{"compound": "Cd8S5Te3", "space_group": "Cm", "method": "Hartree-Fock", "computed largest eigenvalue gap in the neighborhood of the Fermi level [eV]": 6.439, "computed HOMO-LUMO gap [eV]": 6.439}
{"compound": "rutile tin dioxide", "space_group": "P4₂/mnm", "system": "Si at the O position (SiO), site fraction 1/16", "method": "PBEsol", "computed largest eigenvalue gap in the neighborhood of the Fermi level [eV]": 1.062, "computed HOMO-LUMO gap [eV]": 0.000, "experiment": "undoped SnO2 (rutile, P42/mnm): band gap 3.8 eV (powder, UV-vis-NIR diffuse reflectance)"}
{"compound": "Ga₂Al₅P₇ (gallium aluminum phosphide)", "space_group": "Imm2", "method": "DD-r2SCANH", "computed largest eigenvalue gap in the neighborhood of the Fermi level [eV]": 2.453, "computed HOMO-LUMO gap [eV]": 2.453}
{"compound": "MgZnO₂ (magnesium zinc oxide)", "space_group": "Pmm2", "system": "Al at the Zn position (AlZn) (site 2 of 3), site fraction 1/8", "method": "HSE06", "computed largest eigenvalue gap in the neighborhood of the Fermi level [eV]": 3.192, "computed HOMO-LUMO gap [eV]": 0.000, "experiment": "Mg0.5Zn0.5O (alloy): band gap 4.5 eV (film, metastable solid solution)"}
{"compound": "NaI₃O₈", "space_group": "P4̄", "method": "PBEsol", "computed largest eigenvalue gap in the neighborhood of the Fermi level [eV]": 3.013, "computed HOMO-LUMO gap [eV]": 3.013}
{"compound": "chalcopyrite copper indium telluride", "system": "W at the In position (WIn), site fraction 1/8", "method": "HSE06", "computed largest eigenvalue gap in the neighborhood of the Fermi level [eV]": 0.566, "computed HOMO-LUMO gap [eV]": 0.566, "total spin magnetic moment of the cell [Bohr magnetons]": 1, "largest single-site spin moment (m_max) [Bohr magnetons]": 0.753, "experiment": "undoped CuInTe2 (chalcopyrite, I-42d): band gap 0.95 eV (298 K)"}
{"compound": "Mg₂AgInS₄ (magnesium silver indium sulfide)", "space_group": "I4̄2m", "system": "Sb at the Mg position (SbMg), site fraction 1/10", "method": "r2SCANh", "computed largest eigenvalue gap in the neighborhood of the Fermi level [eV]": 2.264, "largest single-site spin moment (m_max) [Bohr magnetons]": 0.030}
{"compound": "Mg2GeO4", "space_group": "Fd-3m", "system": "P substituting for Ge, 1 in 8", "method": "BEEF-vdW", "computed largest eigenvalue gap in the neighborhood of the Fermi level [eV]": 3.471, "computed HOMO-LUMO gap [eV]": 0.000, "experiment": "Mg2GeO4 (spinel, Fd-3m): optical gap 5.1 eV (film, spectroscopic ellipsometry)"}
{"compound": "HfZrS₄ (hafnium zirconium sulfide)", "system": "two-dimensional structure", "method": "PBEsol", "computed largest eigenvalue gap in the neighborhood of the Fermi level [eV]": 1.048, "computed HOMO-LUMO gap [eV]": 1.048}
{"compound": "H₂InAsO₅", "space_group": "P1̄", "system": "Sn at the As position (SnAs), site fraction 1/4", "method": "r2SCAN+D3(BJ)", "remark": "doubtful", "computed largest eigenvalue gap in the neighborhood of the Fermi level [eV]": 1.774}
{"compound": "CaNiF₆ (calcium nickel fluoride)", "space_group": "R3̄", "system": "Cl at the F position (ClF), site fraction 1/24", "method": "CAM-B3LYP", "computed largest eigenvalue gap in the neighborhood of the Fermi level [eV]": 6.129, "computed HOMO-LUMO gap [eV]": 6.129}
{"compound": "PtNi₃O₆ (platinum nickel oxide)", "space_group": "R3", "system": "neutral antisite Pt on the Ni sublattice (PtNi) (site 1 of 3), 40-atom supercell", "method": "r2SCAN0", "computed largest eigenvalue gap in the neighborhood of the Fermi level [eV]": 1.960, "computed HOMO-LUMO gap [eV]": 1.960, "total spin magnetic moment of the cell [Bohr magnetons]": 0.000, "largest single-site spin moment (m_max) [Bohr magnetons]": 1.768}
{"compound": "disilicon dinitride oxide", "space_group": "Cmc2₁", "system": "Ir at the Si position (IrSi), site fraction 1/24", "method": "DSH", "computed largest eigenvalue gap in the neighborhood of the Fermi level [eV]": 4.142, "computed HOMO-LUMO gap [eV]": 4.142, "total spin magnetic moment of the cell [Bohr magnetons]": 1, "largest single-site spin moment (m_max) [Bohr magnetons]": 0.490}
{"compound": "Rb₂SrCdAs₂ (rubidium strontium cadmium arsenide)", "space_group": "P4̄m2", "system": "In at the Cd position (InCd), site fraction 1/4", "method": "r2SCAN+D3(BJ)", "computed largest eigenvalue gap in the neighborhood of the Fermi level [eV]": 0.722, "computed HOMO-LUMO gap [eV]": 0.000}
{"compound": "AgCuCdSiTe4", "space_group": "I-4", "system": "Bi substituting for Si, 1 in 5", "method": "DD-r2SCANH", "computed largest eigenvalue gap in the neighborhood of the Fermi level [eV]": 0.621, "computed HOMO-LUMO gap [eV]": 0.500, "total spin magnetic moment of the cell [Bohr magnetons]": 1, "largest single-site spin moment (m_max) [Bohr magnetons]": 0.101}
{"compound": "RbZn2BO3Br2", "space_group": "R32", "method": "HSE06", "computed largest eigenvalue gap in the neighborhood of the Fermi level [eV]": 5.309, "computed HOMO-LUMO gap [eV]": 5.309, "experiment": "optical gap 5.79 eV (UV absorption edge)"}